Simulation summary

[r2SCAN+D3(BJ)] magnesium beryllium tin arsenide MgBeSn2As4 (I-4, no. 82), (100) surface, film thickness 14.4 Å: valence band maximum below the vacuum level = 4.8 eV
[DFT-r2SCAN] ZrSiO4 (I41/amd), W substituting for Zr, 1 in 8: theoretical largest eigenvalue gap in the neighborhood of the Fermi level = 2.828 eV [experiment: undoped ZrSiO4 (I41/amd): band gap 7.1 eV (estimate from synchrotron-excited luminescence spectra)]
[PBEsol+SOC] Fe2PdNi2 (P4/mbm): theoretical E_gap = 0.0 eV
[DFT (LDA)] Ca-Sc-Ga compound CaSc4Ga5 (P4/mmm, no. 123), (101) surface, film thickness 9.9 Å (remark: doubtful: it includes the strain energy of another functional's geometry): surface energy per unit area = 1.5 J m-2
[DFT-r2SCAN] rhodium zinc boride Rh2ZnB (P21/m, no. 11), neutral vacancy on the Zn sublattice, 32 atoms per supercell, pure elements as reference: formation energy E_f = 2.0 eV
[DFT-PBEsol] Mn2Ni9Sb (P4/mmm), neutral Ni vacancy (site 3 of 4), 48-atom cell: average displacement of first-nearest-neighbor atoms away from the defect site = -0.024 Å, maximum host-atom displacement Δr_max = 0.041 Å
[DFT-PBEsol] indium monoselenide (Pmmn, no. 59), Cd-for-In substitution (6-fold site), 1 of 12 replaced: substitution energy = 0.1 eV
[DFT-PBEsol] Ca-Sc-Cu-Ga compound CaScCu2Ga2 (P-3m1, no. 164), (11-20) surface, film thickness 6.4 Å: work function Φ = 4.1 eV
[PBEsol+DMFT] B2 RuV (Pm-3m, no. 221), Y-for-vanadium substitution, 1 of 16 replaced: largest long-lived d-shell local moment in the paramagnetic state = 0.522 μB, largest unscreened (instantaneous) d-shell local moment = 1.925 μB
[DFT (LDA)] Mg-Y-Zn compound MgYZn4 (P6/mmm, no. 191), neutral interstitial Mg, 36 atoms per supercell, pure elements as reference (remark: doubtful: it includes the strain energy of another functional's geometry): formation energy E_f = 0.6 eV
[r2SCAN+D4] MgZn3O4 (P21/m), neutral O vacancy (next to 2 Mg and 4 Zn), 32-atom cell, from the pure elements: formation energy E_f = 5.4 eV
[DFT-PBEsol] Mn5Si3 (P63/mcm), Co substituting for Mn (15-fold site), 1 in 20 (remark: doubtful): substitution energy = -0.1 eV